Simulation summary

BiSbSeTe2, Cd_Bi defect in a sheet, 1 in every 4 substituted by DFT-LDA (remark: doubtful) => work function φ 5.27 eV
Ga5As4Sb (space group Imm2, #44), (100) facet, 8.1 Å thick film by PBE0@PBE => computed bandgap 2.15 eV
B2 FeCo (space group Pm-3m) by DFT (PBE) => atomic volume 11.5 Å³/atom; vs expt.: volume 11.66 Å³/atom (diffraction)
ZnGaAl (space group R-3m, #166) by PET-OMAD-S (machine-learned potential) => atomic volume 17.6 Å³/atom
RuRhCoAl3 (space group Amm2, #38), (010) facet, 4.1 Å thick film by DFT (r2SCAN) => computed bandgap 0.00 eV
CdZn3O4 (space group P3m1, #156) by DFT (PBE) => atomic volume 13.4 Å³/atom
ZrSn2GeO8 (space group I-4, #82) by DFT (PBE) => CBM effective mass 0.27 m_e
CdZnTe2 (space group P3m1, #156), (11-20) facet, 9.0 Å thick film by DFT (PBE) => IP 5.41 eV